Relaxed structures from a DFT study of interstitial Pt in LiTaO3 (R3c)

They can include metastable forms and reference structures, such as a clean host or a free molecule. Learned potentials proposed many of the starting structures, and made any amorphous part.

A periodic cell (Li38O114PtTa38, charge +3, atomic moments summing to 0.9 μB), relaxed in r2SCAN with forces of up to 0.11 eV/Å left:
191
Lattice="7.706 10.3812 4.6005 12.8434 -1.483 -4.6005 -5.1374 11.8642 -4.6005" pbc="T T T"
Li 7.69 10.366 -9.178
O 8.351 8.932 -7.527
O 6.151 10.527 -7.515
O 8.624 11.634 -7.535
Li 5.152 8.895 -6.872
Li 10.258 8.898 -6.876
Li 7.696 13.315 -6.886
Ta 10.256 5.943 -6.188
Ta 2.578 10.361 -6.206
Ta 7.72 10.371 -6.181
Ta 10.165 14.87 -6.241
O 1.9 11.918 -5.251
O 12.201 11.955 -5.315
O 4.193 13.489 -5.281
O 11.987 14.631 -5.318
O 12.208 3.022 -5.237
O 9.267 4.626 -5.225
O 6.784 5.736 -5.226
O 11.93 5.739 -5.239
O 4.488 7.48 -5.231
O 9.644 7.477 -5.225
O 1.567 9.062 -5.228
O 6.708 9.063 -5.215
O 11.873 9.06 -5.215
O -0.929 10.173 -5.228
O 4.211 10.187 -5.22
O 9.379 10.166 -5.242
O 7.089 11.917 -5.229
O 9.296 13.515 -5.221
O 6.804 14.634 -5.238
O 9.626 16.36 -5.217
O 11.823 17.965 -5.239
Li -0.026 11.874 -4.652
Li 10.285 2.982 -4.59
Li 2.569 7.418 -4.579
Li 7.709 7.419 -4.567
Li 5.186 11.843 -4.584
Li 10.264 11.865 -4.597
Li 7.704 16.323 -4.551
Li 12.842 16.353 -4.596
Li 12.848 7.417 -4.546
Ta 2.656 13.369 -4.117
Ta 10.3 -0.013 -3.866
Ta 7.702 4.474 -3.87
Ta 12.847 4.496 -3.941
Ta -0.022 8.868 -3.93
Ta 5.142 8.902 -3.89
Ta 10.255 8.907 -3.862
Ta -2.602 13.303 -3.936
Ta 7.711 13.346 -3.886
Ta 10.277 17.8 -3.875
Ta 15.408 17.797 -3.886
Ta 12.878 13.345 -3.779
O -2.025 14.901 -2.996
O 0.976 16.428 -2.964
O 11.294 16.462 -2.95
O 8.638 -0.21 -2.923
O 5.768 1.536 -2.932
O 10.941 1.536 -2.932
O 3.572 3.134 -2.935
O 8.724 3.145 -2.933
O 13.813 3.135 -2.921
O 6.054 4.258 -2.928
O 11.195 4.271 -2.947
O 3.198 5.995 -2.928
O 8.346 6.004 -2.924
O 13.492 5.99 -2.937
O 0.995 7.585 -2.926
O 6.136 7.588 -2.918
O 11.281 7.59 -2.927
O -1.643 8.703 -2.931
O 3.489 8.695 -2.932
O 8.625 8.712 -2.915
O 13.762 8.701 -2.937
O 0.681 10.441 -2.948
O 16.038 10.435 -2.888
O 5.758 10.455 -2.933
O 10.931 10.454 -2.949
O -1.529 12.043 -2.937
O 8.72 12.034 -2.93
O 13.837 12.009 -2.867
O 3.528 12.1 -2.908
O 16.344 13.12 -2.886
O 0.977 13.222 -2.924
O 6.061 13.15 -2.933
O 11.219 13.163 -2.929
O 3.185 14.833 -2.906
O 8.352 14.885 -2.927
O 13.519 14.875 -2.913
O 6.141 16.476 -2.934
O 16.422 16.472 -2.929
O 3.478 17.571 -2.943
O 8.632 17.586 -2.923
O 13.762 17.583 -2.935
O 10.93 19.329 -2.923
Li 7.704 1.496 -2.418
Li -0.007 5.921 -2.298
Li 5.125 5.938 -2.301
Li 10.265 5.969 -2.289
Li 15.416 5.965 -2.268
Li 2.627 10.384 -2.312
Li 7.699 10.391 -2.268
Li 12.832 10.362 -2.253
Li 5.158 14.824 -2.308
Li 10.272 14.844 -2.297
Li 15.443 14.83 -2.256
Li 7.71 19.275 -2.294
Pt 0.042 14.832 -2.05
Ta -0.006 2.961 -1.589
Ta 5.105 2.981 -1.609
Ta 10.338 3.024 -1.646
Ta 2.546 7.444 -1.611
Ta 7.693 7.423 -1.573
Ta 12.851 7.43 -1.589
Ta 17.979 7.424 -1.577
Ta 0.021 11.738 -1.645
Ta 5.158 11.869 -1.589
Ta 10.266 11.854 -1.57
Li 2.631 13.341 -1.567
Ta 7.705 16.293 -1.591
Ta 12.842 16.335 -1.57
Ta 2.662 16.358 -1.595
Ta 5.127 20.734 -1.601
Ta 15.435 11.858 -1.478
O 1.646 2.741 -0.652
O 6.804 2.792 -0.676
O 1.908 0.027 -0.635
O 4.136 1.647 -0.632
O 4.484 4.508 -0.638
O 9.632 4.489 -0.628
O 1.572 6.101 -0.627
O 6.693 6.103 -0.611
O 11.835 6.094 -0.635
O 4.203 7.23 -0.627
O 9.344 7.208 -0.623
O 14.488 7.203 -0.625
O 1.915 8.984 -0.646
O 7.051 8.965 -0.633
O 12.201 8.951 -0.63
O 17.344 8.951 -0.618
O 9.268 10.542 -0.627
O 14.426 10.529 -0.581
O 19.548 10.538 -0.622
O 4.122 10.565 -0.637
O 6.777 11.679 -0.62
O 11.921 11.65 -0.628
O 17.082 11.676 -0.581
O 1.679 11.775 -0.639
O 4.406 13.401 -0.636
O 9.64 13.399 -0.635
O 14.759 13.399 -0.595
O 6.69 14.976 -0.633
O 11.841 15.005 -0.629
O 4.256 16.138 -0.628
O 9.347 16.113 -0.625
O 1.909 17.814 -0.632
O 7.06 17.845 -0.626
O 4.122 19.42 -0.638
O 1.644 20.541 -0.63
O 1.754 14.903 -0.523
Li 2.571 4.423 -0.024
Li 7.689 4.473 0.005
Li 5.134 8.93 0.025
Li 10.27 8.898 0.021
Li 15.418 8.891 0.03
Li 7.721 13.348 0.031
Li 12.83 13.352 0.03
Li 5.144 17.807 0.048
Li 2.591 13.334 0.49
Ta 10.299 5.932 0.682
Ta 5.086 5.989 0.673
Ta 2.574 10.392 0.714
Ta 7.7 10.377 0.724
Ta 12.827 10.376 0.73
Ta 5.144 14.824 0.732
Ta 10.265 14.844 0.707
O 3.472 5.735 1.665
O 5.774 7.456 1.678
O 10.914 7.455 1.671
O 3.57 9.08 1.664
O 8.7 9.051 1.67
O 13.842 9.056 1.68
O 6.05 10.172 1.672
O 11.182 10.167 1.677
O 8.342 11.911 1.667
O 6.131 13.492 1.667
O 8.621 14.617 1.663
O 5.774 16.355 1.678
Li 7.692 7.422 2.317
Li 5.134 11.855 2.316
Li 10.263 11.864 2.293

A periodic cell (Li38O114PtTa38, charge -2), relaxed in r2SCAN with forces of up to 0.10 eV/Å left:
191
Lattice="7.706 10.3812 4.6005 12.8434 -1.483 -4.6005 -5.1374 11.8642 -4.6005" pbc="T T T"
Li 7.691 10.407 -9.175
O 8.604 11.655 -7.562
O 8.385 8.967 -7.508
O 6.144 10.543 -7.525
Li 10.294 8.916 -6.853
Li 7.69 13.34 -6.853
Li 5.16 8.897 -6.85
Ta 10.264 5.972 -6.195
Ta 2.566 10.394 -6.192
Ta 7.729 10.401 -6.182
Ta 10.283 14.852 -6.126
O 4.581 7.549 -5.303
O 12.215 3.03 -5.215
O 9.288 4.605 -5.24
O 6.792 5.741 -5.211
O 11.874 5.77 -5.183
O 9.617 7.49 -5.228
O 1.577 9.051 -5.22
O 6.737 9.104 -5.216
O 11.843 9.08 -5.245
O -0.917 10.178 -5.24
O 4.227 10.21 -5.231
O 9.375 10.212 -5.222
O 1.919 11.875 -5.195
O 7.08 11.944 -5.236
O 12.177 11.918 -5.202
O 4.192 13.481 -5.21
O 9.29 13.511 -5.19
O 6.797 14.638 -5.23
O 11.926 14.658 -5.208
O 9.609 16.377 -5.189
O 11.843 17.956 -5.204
Li 2.616 7.381 -4.944
Li 10.291 2.951 -4.561
Li 12.89 7.428 -4.637
Li 7.696 7.451 -4.564
Li -0.003 11.854 -4.594
Li 5.165 11.88 -4.558
Li 7.693 16.321 -4.556
Li 12.891 16.333 -4.612
Li 10.279 11.873 -4.535
Ta 10.278 -0.021 -3.901
Ta 7.755 4.417 -3.925
Ta 12.811 4.51 -3.863
Ta 0.03 8.892 -3.856
Ta 10.289 8.923 -3.877
Ta 5.119 8.963 -3.88
Ta -2.583 13.301 -3.931
Ta 12.852 13.346 -3.899
Ta 2.577 13.365 -3.908
Ta 7.712 13.36 -3.874
Ta 10.269 17.812 -3.873
Ta 15.434 17.823 -3.879
O 3.184 6.433 -3.413
O 3.611 2.957 -3.102
O 6.152 7.604 -2.966
O 16.023 10.447 -2.952
O 0.911 13.19 -2.952
O 8.622 -0.203 -2.927
O 5.821 1.487 -2.919
O 10.923 1.532 -2.936
O 8.738 3.106 -2.946
O 6.107 4.19 -2.947
O 11.152 4.278 -2.92
O 8.335 5.968 -2.928
O 13.493 6.008 -2.899
O 11.269 7.587 -2.919
O -1.658 8.712 -2.929
O 8.637 8.697 -2.929
O 13.738 8.706 -2.938
O 10.918 10.446 -2.929
O 0.636 10.462 -2.94
O 5.827 10.482 -2.945
O -1.564 12.03 -2.94
O 3.583 12.04 -2.924
O 8.714 12.044 -2.906
O 13.822 12.035 -2.91
O 6.064 13.182 -2.921
O 11.203 13.166 -2.913
O 16.328 13.155 -2.928
O -2.064 14.869 -2.915
O 3.178 14.906 -2.933
O 8.352 14.9 -2.943
O 13.483 14.897 -2.927
O 6.149 16.469 -2.949
O 11.256 16.495 -2.885
O 16.409 16.485 -2.899
O 3.539 17.613 -2.886
O 8.629 17.624 -2.901
O 13.778 17.618 -2.941
O 10.93 19.328 -2.91
O 13.757 3.173 -2.83
Li 5.205 5.923 -2.841
O 0.955 7.634 -2.813
O 3.546 8.833 -2.85
Li -0.035 14.988 -2.741
O 1.064 16.745 -2.728
Li 7.721 1.494 -2.267
Li 15.413 5.944 -2.292
Li 10.254 5.951 -2.261
Li 7.727 10.394 -2.267
Li 12.824 10.395 -2.266
Li 15.41 14.818 -2.284
Li 5.112 14.86 -2.26
Li -0.004 5.959 -2.219
Li 2.548 10.392 -2.239
Li 10.242 14.851 -2.174
Li 7.697 19.285 -2.243
Ta 2.7 7.303 -1.673
Ta 5.174 2.942 -1.617
Ta -0.057 2.988 -1.636
Ta 10.29 2.958 -1.585
Ta 7.689 7.414 -1.602
Ta 12.842 7.431 -1.58
Ta 18.001 7.371 -1.608
Ta 15.423 11.825 -1.61
Ta 0.003 11.908 -1.595
Ta 5.144 11.894 -1.581
Ta 10.284 11.921 -1.557
Ta 2.522 16.332 -1.575
Ta 7.693 16.312 -1.579
Ta 12.872 16.334 -1.608
Ta 5.149 20.742 -1.595
Pt 3.417 4.726 -1.303
O 6.931 2.658 -0.752
O 4.099 1.605 -0.683
O 11.95 11.64 -0.653
O 14.78 13.396 -0.651
O 9.326 16.065 -0.667
O 1.892 0.012 -0.63
O 1.583 2.708 -0.639
O 9.617 4.482 -0.616
O 6.673 6.105 -0.637
O 11.843 6.098 -0.636
O 1.472 6.202 -0.579
O 9.34 7.195 -0.64
O 14.487 7.228 -0.611
O 1.976 8.949 -0.633
O 17.355 8.945 -0.625
O 7.083 8.963 -0.646
O 12.179 8.951 -0.625
O 14.417 10.523 -0.625
O 4.161 10.597 -0.59
O 9.285 10.561 -0.622
O 19.525 10.553 -0.644
O 1.643 11.679 -0.648
O 6.797 11.681 -0.626
O 17.055 11.661 -0.628
O 4.492 13.426 -0.639
O 9.674 13.426 -0.599
O 1.598 14.985 -0.572
O 6.699 14.987 -0.63
O 11.882 15.07 -0.559
O 4.254 16.137 -0.619
O 7.066 17.851 -0.607
O 4.158 19.434 -0.616
O 1.67 20.57 -0.623
O 4.258 7.469 -0.531
O 1.981 17.861 -0.538
Li 7.669 4.428 0.005
Li 10.264 8.903 0.022
Li 15.441 8.901 0.01
Li 2.59 13.321 0.048
Li 7.752 13.395 0.027
Li 12.815 13.352 0.017
Li 5.149 17.807 0.023
O 4.994 3.999 0.094
Li 5.194 8.997 0.073
Li 2.074 4.176 0.458
Ta 5.028 5.941 0.581
Ta 10.267 5.928 0.709
Ta 2.539 10.314 0.668
Ta 7.721 10.391 0.707
Ta 12.845 10.375 0.712
Ta 5.111 14.883 0.698
Ta 10.321 14.927 0.826
O 8.569 14.64 1.618
O 3.456 5.725 1.707
O 5.735 7.476 1.686
O 10.932 7.465 1.66
O 13.846 9.044 1.675
O 3.543 9.099 1.734
O 8.714 9.052 1.656
O 6.065 10.172 1.658
O 11.198 10.171 1.667
O 8.347 11.92 1.668
O 6.104 13.51 1.668
O 5.794 16.377 1.69
Li 7.655 7.386 2.315
Li 5.104 11.839 2.302
Li 10.285 11.859 2.26

A periodic cell (Li38O114PtTa38, charge -1, atomic moments summing to 0.8 μB), relaxed in r2SCAN with forces of up to 0.10 eV/Å left:
191
Lattice="7.706 10.3812 4.6005 12.8434 -1.483 -4.6005 -5.1374 11.8642 -4.6005" pbc="T T T"
Li 7.719 10.376 -9.163
O 6.151 10.545 -7.521
O 8.619 11.691 -7.466
O 8.329 8.952 -7.446
Li 5.127 8.894 -6.893
Li 10.262 8.902 -6.936
Li 7.709 13.358 -6.841
Ta 10.272 5.92 -6.192
Ta 2.58 10.416 -6.181
Ta 7.679 10.388 -6.167
Ta 10.273 14.82 -6.177
O 12.192 3.03 -5.256
O 9.283 4.615 -5.217
O 6.78 5.726 -5.234
O 11.914 5.754 -5.211
O 4.477 7.48 -5.221
O 9.621 7.469 -5.219
O 1.585 9.079 -5.21
O 6.716 9.056 -5.186
O 11.859 9.051 -5.2
O -0.895 10.189 -5.197
O 4.248 10.194 -5.218
O 9.349 10.208 -5.197
O 1.917 11.921 -5.195
O 7.033 11.905 -5.183
O 12.186 11.908 -5.206
O 4.126 13.473 -5.228
O 9.251 13.511 -5.218
O 6.77 14.592 -5.233
O 11.911 14.625 -5.207
O 9.628 16.357 -5.216
O 11.84 17.963 -5.223
Li 10.278 2.981 -4.568
Li 2.558 7.425 -4.559
Li 7.684 7.374 -4.588
Li 12.895 7.416 -4.56
Li 0.001 11.889 -4.562
Li 10.266 11.906 -4.558
Li 7.717 16.243 -4.598
Li 12.855 16.331 -4.555
Li 5.131 11.871 -4.536
Ta 10.281 -0.005 -3.902
Ta 7.69 4.434 -3.883
Ta 12.817 4.424 -3.897
Ta 0.002 8.916 -3.853
Ta 5.116 8.927 -3.885
Ta 10.266 8.913 -3.95
Ta -2.593 13.331 -3.86
Ta 2.579 13.342 -3.865
Ta 7.692 13.343 -3.868
Ta 12.874 13.357 -3.883
Ta 10.277 17.796 -3.891
Ta 15.452 17.812 -3.877
O 11.154 4.195 -2.989
O 8.326 5.997 -2.979
O 13.495 5.971 -2.962
O 13.761 8.629 -2.955
O 6.168 16.414 -2.962
O 3.398 17.487 -3.007
O 8.688 -0.176 -2.882
O 10.948 1.52 -2.938
O 5.824 1.599 -2.868
O 8.695 3.098 -2.942
O 13.825 3.131 -2.917
O 3.593 3.182 -2.897
O 6.067 4.278 -2.898
O 3.218 6.01 -2.929
O 1.006 7.58 -2.916
O 6.116 7.565 -2.943
O -1.65 8.708 -2.922
O 3.485 8.708 -2.916
O 0.66 10.43 -2.889
O 5.787 10.429 -2.9
O 10.899 10.397 -2.866
O 16.043 10.434 -2.899
O -1.567 12.029 -2.889
O 3.576 12.01 -2.914
O 8.709 12.029 -2.919
O 13.85 12.023 -2.915
O 0.922 13.134 -2.904
O 11.196 13.131 -2.925
O 6.047 13.152 -2.905
O 16.333 13.174 -2.933
O 3.22 14.833 -2.871
O -1.943 14.903 -2.907
O 8.37 14.866 -2.921
O 13.486 14.881 -2.922
O 0.951 16.459 -2.891
O 11.275 16.469 -2.931
O 16.402 16.468 -2.897
O 8.639 17.582 -2.915
O 13.741 17.595 -2.916
O 10.902 19.339 -2.925
O 11.228 7.626 -2.84
O 8.681 8.711 -2.842
O 5.466 19.01 -2.479
Li 7.702 1.488 -2.264
Li 0.02 5.932 -2.281
Li 10.243 5.899 -2.304
Li 15.413 5.941 -2.26
Li 12.871 10.346 -2.295
Li 7.703 10.4 -2.252
Li -0.021 14.828 -2.27
Li 10.294 14.854 -2.269
Li 5.105 5.918 -2.245
Li 2.576 10.38 -2.231
Li 5.141 14.817 -2.24
Li 15.396 14.838 -2.248
Li 7.923 19.234 -2.077
Ta 10.273 2.915 -1.607
Ta -0.004 2.97 -1.596
Ta 12.812 7.286 -1.587
Ta 2.568 7.417 -1.569
Ta 7.627 7.38 -1.609
Ta 17.991 7.423 -1.577
Ta 0.013 11.881 -1.567
Ta 5.136 11.865 -1.556
Ta 10.286 11.91 -1.582
Ta 15.42 11.871 -1.562
Ta 2.573 16.332 -1.597
Ta 7.713 16.305 -1.591
Ta 12.85 16.353 -1.593
Ta 5.2 20.851 -1.625
Ta 5.148 2.978 -1.538
Li 10.056 8.877 -1.182
O 11.81 5.767 -0.853
O 12.395 9.102 -0.782
O 9.274 7.057 -0.71
O 1.642 2.771 -0.625
O 6.794 2.79 -0.572
O 9.552 4.401 -0.64
O 4.471 4.531 -0.609
O 1.556 6.089 -0.635
O 6.649 6.075 -0.624
O 4.207 7.233 -0.6
O 14.477 7.179 -0.639
O 7.081 8.932 -0.604
O 1.93 8.967 -0.64
O 17.317 8.962 -0.628
O 4.134 10.546 -0.609
O 19.562 10.536 -0.634
O 9.253 10.562 -0.648
O 1.65 11.678 -0.599
O 6.78 11.663 -0.612
O 11.907 11.703 -0.573
O 17.09 11.683 -0.63
O 4.489 13.405 -0.611
O 9.619 13.411 -0.615
O 14.761 13.438 -0.648
O 1.555 14.991 -0.619
O 6.7 14.996 -0.625
O 11.836 15.001 -0.632
O 4.226 16.137 -0.634
O 9.362 16.115 -0.63
O 7.114 17.843 -0.613
O 1.949 17.862 -0.622
O 1.609 20.582 -0.572
O 1.905 0.081 -0.537
O 4.165 1.717 -0.518
O 14.445 10.647 -0.534
O 4.099 19.601 -0.488
Li 5.15 17.896 -0.136
Li 2.562 4.442 0.044
Li 15.341 8.919 0.04
Li 7.7 13.352 0.046
Li 7.673 4.463 0.056
Li 5.139 8.915 0.063
Li 2.576 13.361 0.054
Li 12.855 13.393 0.057
Ta 10.252 5.797 0.634
Ta 5.113 5.932 0.746
Pt 11.533 8.079 0.676
Ta 2.554 10.375 0.74
Ta 7.736 10.37 0.723
Ta 5.13 14.857 0.72
Ta 10.294 14.854 0.713
Ta 12.776 10.465 0.788
O 3.462 5.753 1.694
O 5.794 7.462 1.696
O 3.571 9.058 1.68
O 13.946 9.185 1.7
O 6.063 10.173 1.669
O 8.343 11.937 1.662
O 6.133 13.522 1.669
O 8.639 14.628 1.672
O 5.802 16.369 1.692
O 8.702 9.105 1.754
O 11.227 10.56 1.96
Li 7.761 7.401 2.317
Li 5.136 11.871 2.309
Li 10.208 12.047 2.403

A periodic cell (Li16O48PtTa16, charge +4), relaxed in r2SCAN with forces of up to 0.36 eV/Å left:
81
Lattice="5.1374 -8.8982 0 -5.1374 -8.8982 0 -5.1374 -2.9661 -9.201" pbc="T T T"
Li -7.686 -16.268 -9.156
Li -2.622 -16.358 -9.149
Li -5.084 -11.942 -9.145
Ta -5.132 -14.865 -8.706
Ta -7.734 -10.455 -8.417
Ta -2.501 -10.395 -8.417
Ta -5.166 -5.902 -8.424
O -4.132 -16.085 -7.503
O -6.718 -15.101 -7.513
O -4.571 -13.352 -7.519
O -1.557 -11.757 -7.455
O -4.184 -10.625 -7.462
O -7.097 -8.875 -7.475
O -4.127 -7.245 -7.468
O -4.466 -4.401 -7.46
O -4.244 -19.495 -7.448
O -1.634 -15.005 -7.401
O -6.752 -11.74 -7.39
O -1.872 -8.902 -7.402
Li -7.692 -13.429 -6.976
Li -2.634 -13.346 -6.993
Li -5.083 -17.76 -6.915
Li -5.143 -8.909 -6.837
Li -5.192 -14.772 -6.31
Ta -2.551 -16.403 -6.207
Ta 0.003 -11.887 -6.19
Ta -5.074 -11.833 -6.208
Ta -2.635 -7.418 -6.208
O -3.621 -17.64 -5.198
O -0.97 -13.239 -5.165
O -3.481 -12.141 -5.189
O -5.767 -10.368 -5.187
O -0.677 -10.363 -5.165
O -3.566 -8.738 -5.187
O -6.081 -7.652 -5.185
O -3.159 -5.876 -5.196
O -3.477 -3.166 -5.161
O -3.38 -14.85 -5.142
O -6 -13.352 -5.143
O -0.87 -7.476 -5.142
Li -7.668 -10.354 -4.572
Li -2.623 -10.391 -4.562
Li -5.107 -6.011 -4.578
Pt 0.011 -5.969 -4.071
Ta -2.433 -13.333 -3.886
Ta -0.032 -9.052 -3.878
Ta -5.134 -8.921 -3.877
Ta -2.659 -4.38 -3.878
O -1.645 -18.029 -2.893
O -1.566 -14.705 -2.894
O 0.943 -13.581 -2.869
O -1.932 -11.844 -2.877
O -4.123 -10.237 -2.899
O 1.011 -10.24 -2.88
O -1.654 -9.11 -2.89
O -4.495 -7.381 -2.904
O -1.891 -2.94 -2.903
O -4.226 -13.586 -2.832
O 0.663 -7.383 -2.829
O -1.554 -5.813 -2.826
Li -0.002 -11.884 -2.331
Li -2.592 -7.462 -2.28
Li 2.61 -7.44 -2.26
Li 0.001 -2.958 -2.284
Ta 0.02 -14.918 -1.562
Ta -2.627 -10.388 -1.555
Ta 2.619 -10.359 -1.56
Ta 0 -5.961 -1.275
O -0.668 -13.336 -0.658
O 1.596 -11.743 -0.652
O -0.921 -10.582 -0.652
O -1.002 -16.191 -0.566
O -3.599 -11.716 -0.583
O -3.222 -8.866 -0.559
O 1.953 -8.858 -0.578
O -3.487 -6.191 -0.576
O -0.912 -1.709 -0.56
O -0.955 -7.333 -0.459
O 1.673 -6.103 -0.466
O -0.702 -4.438 -0.467
Li 0.003 -0.024 -0.007

A periodic cell (Li16O48PtTa16, charge +4), relaxed in r2SCAN with forces of up to 0.13 eV/Å left:
81
Lattice="5.1374 -8.8982 0 -5.1374 -8.8982 0 -5.1374 -2.9661 -9.201" pbc="T T T"
Li -5.135 -20.723 -9.172
Li -2.601 -16.362 -9.163
Li -7.642 -16.347 -9.165
Li -5.136 -11.877 -8.525
Ta -5.104 -14.837 -8.42
Ta -7.703 -10.427 -8.421
Ta -2.583 -10.38 -8.423
Ta -5.127 -5.95 -8.443
O -4.202 -19.525 -7.486
O -4.106 -16.154 -7.488
O -6.79 -15.046 -7.529
O -1.633 -15.016 -7.474
O -1.553 -11.736 -7.526
O -7.036 -8.857 -7.529
O -1.935 -8.859 -7.489
O -4.157 -7.289 -7.473
O -4.448 -4.44 -7.477
O -4.515 -13.313 -7.415
O -6.678 -11.69 -7.409
O -4.187 -10.634 -7.411
Li -5.128 -17.807 -7.35
Li -7.634 -13.356 -6.855
Li -2.594 -13.314 -6.853
Li -5.149 -8.972 -6.853
Ta -2.497 -16.275 -6.205
Ta 0.028 -11.965 -6.209
Ta -2.637 -7.412 -6.203
Ta -5.126 -11.884 -6.016
O -3.498 -17.723 -5.256
O -0.727 -10.374 -5.254
O -0.881 -7.55 -5.256
O -3.189 -14.841 -5.153
O -0.997 -13.224 -5.189
O -6.034 -7.63 -5.183
O -3.213 -5.888 -5.19
O -6.149 -13.202 -5.12
O -3.472 -12.103 -5.116
O -5.757 -10.33 -5.125
O -3.529 -8.723 -5.15
O -3.527 -3.179 -5.149
Li -5.113 -14.767 -4.595
Li -7.631 -10.458 -4.618
Li -2.634 -10.422 -4.606
Li 0.014 -14.845 -4.492
Ta 0.01 -8.917 -4.316
Ta -2.486 -13.38 -3.849
Ta -5.155 -8.845 -3.846
Ta -2.608 -4.524 -3.849
O -1.539 -14.693 -2.859
O -4.2 -13.608 -2.888
O 0.916 -13.58 -2.864
O -1.91 -11.837 -2.853
O -4.096 -10.214 -2.886
O 0.917 -10.208 -2.854
O -1.563 -9.05 -2.857
O 0.681 -7.485 -2.857
O -4.481 -7.361 -2.867
O -1.559 -5.786 -2.851
O -1.948 -2.918 -2.896
O -1.627 -18.012 -2.842
Li -5.127 -11.875 -2.42
Li -2.495 -16.307 -2.244
Li -0.005 -11.949 -2.247
Li -2.608 -7.384 -2.244
Ta 2.677 -10.49 -1.57
Ta -2.683 -10.443 -1.57
Pt 0.01 -8.912 -1.631
Ta 0.035 -5.818 -1.567
Ta 0.011 -14.849 -1.515
O -1.029 -16.158 -0.568
O -0.604 -13.285 -0.574
O -3.559 -11.764 -0.569
O 1.591 -11.687 -0.559
O -0.858 -10.468 -0.607
O -3.175 -8.891 -0.569
O 1.794 -8.884 -0.615
O -0.904 -7.385 -0.611
O -3.471 -6.191 -0.565
O 1.621 -6.159 -0.561
O -0.676 -4.4 -0.569
O -0.877 -1.686 -0.567

A periodic cell (Li16O48PtTa16, charge +4), relaxed in r2SCAN with forces of up to 0.13 eV/Å left:
81
Lattice="5.1374 -8.8982 0 -5.1374 -8.8982 0 -5.1374 -2.9661 -9.201" pbc="T T T"
Li -5.121 -20.72 -9.17
Li -5.191 -11.851 -9.175
Li -7.7 -7.452 -9.176
Ta -5.084 -14.805 -8.526
Ta -2.599 -10.453 -8.527
Ta -5.202 -5.877 -8.522
Ta -7.721 -10.379 -8.335
O -6.825 -14.929 -7.559
O -1.834 -8.881 -7.553
O -4.224 -7.323 -7.554
O -4.178 -16.113 -7.468
O -1.676 -15.031 -7.505
O -4.49 -13.284 -7.506
O -1.571 -11.719 -7.505
O -4.18 -10.577 -7.468
O -4.518 -4.44 -7.474
O -4.23 -19.497 -7.423
O -6.702 -11.693 -7.42
O -7.085 -8.839 -7.425
Li -5.071 -17.813 -6.913
Li -7.735 -13.259 -6.906
Li -2.576 -13.345 -6.852
Li -5.21 -8.95 -6.918
Ta -2.578 -7.412 -6.647
Ta -2.562 -16.235 -6.171
Ta -5.095 -11.926 -6.17
Ta -0.093 -11.878 -6.167
O -3.619 -17.612 -5.212
O -3.233 -14.758 -5.181
O -6.141 -13.179 -5.159
O -1.028 -13.203 -5.18
O -3.485 -12.067 -5.171
O -5.752 -10.312 -5.214
O -0.66 -10.344 -5.161
O -3.49 -8.699 -5.173
O -1.011 -7.551 -5.176
O -3.245 -5.982 -5.172
O -3.509 -3.211 -5.207
O -6.091 -7.609 -5.15
Li -7.716 -10.376 -4.903
Li -5.107 -14.791 -4.566
Li -0.067 -14.807 -4.573
Li -2.581 -10.422 -4.56
Pt -2.582 -7.41 -3.95
Ta -5.258 -8.983 -3.888
Ta 0.115 -8.942 -3.885
Ta -2.604 -4.311 -3.883
Ta -2.582 -13.343 -3.846
O -1.689 -17.971 -2.869
O -1.549 -14.643 -2.864
O -4.22 -13.584 -2.864
O 0.949 -13.555 -2.877
O -1.965 -11.801 -2.866
O 0.981 -10.259 -2.874
O -4.155 -10.18 -2.884
O -1.713 -8.973 -2.931
O -4.365 -7.381 -2.929
O 0.608 -7.39 -2.886
O -1.664 -5.882 -2.923
O -1.889 -2.904 -2.874
Li -2.576 -16.257 -2.289
Li -5.107 -11.887 -2.284
Li -0.059 -11.875 -2.281
Ta 2.557 -10.38 -1.562
Li -2.571 -7.387 -1.644
Ta 0.015 -14.816 -1.54
Ta -2.61 -10.36 -1.539
Ta -0.012 -5.961 -1.536
Li -2.579 -13.34 -0.715
O -1.012 -16.166 -0.637
O -0.633 -13.291 -0.604
O -3.605 -11.685 -0.609
O 1.58 -11.715 -0.589
O -0.923 -10.573 -0.636
O 1.884 -8.868 -0.589
O 1.63 -6.158 -0.599
O -0.671 -4.393 -0.642
O -0.942 -1.653 -0.582
O -3.196 -8.841 -0.53
O -1.029 -7.23 -0.525
O -3.516 -6.158 -0.521
